Computed values

Bi2O2Se (space group I4/mmm), +1.5% uniaxial strain along [001] by GGA-PBEsol (remark: without LO-TO splitting) => top zone-centre optical mode 441 cm⁻¹
Cd₂SeTe (space group No. 156), +0.8% (0001) biaxial strain by PET-OMat-S (machine-learned potential) (remark: without LO-TO splitting) => top zone-centre optical mode 162 cm⁻¹
PdFe (space group No. 221) by r2SCAN+rVV10 (remark: not the ground state; without LO-TO splitting) => top zone-centre optical mode 184 cm⁻¹
SnWO5 (space group Pmc21), +2% uniaxial strain along [001] by GGA-PBEsol (remark: without LO-TO splitting) => top zone-centre optical mode 1016 cm⁻¹
Ti₄VCN₄ (space group No. 160) by SevenNet-l3i5 (machine-learned potential) (remark: without LO-TO splitting) => top zone-centre optical mode 605 cm⁻¹
alpha-rhombohedral B, +3% [1-100] uniaxial strain by GGA-PBEsol (remark: without LO-TO splitting) => top zone-centre optical mode 1168 cm⁻¹
rutile-type ZrO2 (space group P42/mnm), on the lattice of SnO2 by GGA-PBE (remark: without LO-TO splitting) => top zone-centre optical mode 790 cm⁻¹ [lab value: unstrained ZrO2 (monoclinic, P21/c): highest zone-centre phonon 753 cm⁻¹ (powder, Raman spectroscopy)]
Ca₂RuPbO₆ (space group No. 123) by MACE-MPA-0 (machine-learned potential) (remark: without LO-TO splitting) => top zone-centre optical mode 767 cm⁻¹
L12 Cu₃Ag, +2% (001) biaxial strain by PET-OMat-S (machine-learned potential) (remark: without LO-TO splitting) => top zone-centre optical mode 216 cm⁻¹
Ga₃InN₄ (space group No. 139), using the Sc₃InN₄ cell parameters by GGA-PBEsol (remark: without LO-TO splitting) => top zone-centre optical mode 500 cm⁻¹
2H-SiC, -2% (11-20) biaxial strain by MEAM (force field) (remark: without LO-TO splitting) => top zone-centre optical mode 1271 cm⁻¹ [lab value: unstrained SiC (3-layer polytype, F-43m): highest zone-centre phonon 795 cm⁻¹ (Raman)]
HfSSe (space group No. 164) by r2SCAN+rVV10 (remark: without LO-TO splitting) => top zone-centre optical mode 322 cm⁻¹
Fe₇Co₅Ni₂ (space group No. 10) by PET-OMat-S (machine-learned potential) (remark: without LO-TO splitting) => top zone-centre optical mode 284 cm⁻¹
WO₃ (space group No. 129), -0.8% (001) biaxial strain by WC (remark: without LO-TO splitting) => top zone-centre optical mode 1072 cm⁻¹
HgAu₂N (space group No. 123) by GGA-PBEsol (remark: without LO-TO splitting) => top zone-centre optical mode 497 cm⁻¹
rosiaite-type PbSb₂O₆ by GGA-PBEsol (remark: without LO-TO splitting) => top zone-centre optical mode 640 cm⁻¹
GeS, sheet, on the lattice of GeSe by GGA-PBE (remark: without LO-TO splitting) => top zone-centre optical mode 343 cm⁻¹
ZrCl, sheet, -0.8% biaxial strain in its plane by GGA-PBEsol (remark: without LO-TO splitting) => top zone-centre optical mode 305 cm⁻¹
Ta₂CuNiAl₈ (space group No. 123) by SevenNet-l3i5 (machine-learned potential) (remark: without LO-TO splitting) => top zone-centre optical mode 433 cm⁻¹
CaCdF4 (space group P4/mmm) by GGA-PBE (remark: without LO-TO splitting) => top zone-centre optical mode 381 cm⁻¹
TiIrCo₂ (space group No. 123) by r²SCAN (remark: without LO-TO splitting) => top zone-centre optical mode 267 cm⁻¹
beta-Li₃Sb, -2.4% (111) biaxial strain by GGA-PBE (remark: without LO-TO splitting) => top zone-centre optical mode 363 cm⁻¹
InGaAsSb (space group P3m1) by GGA-PBEsol (remark: without LO-TO splitting) => top zone-centre optical mode 238 cm⁻¹
LiBiGe₂O₆ (space group No. 123) by r²SCAN (remark: without LO-TO splitting) => top zone-centre optical mode 882 cm⁻¹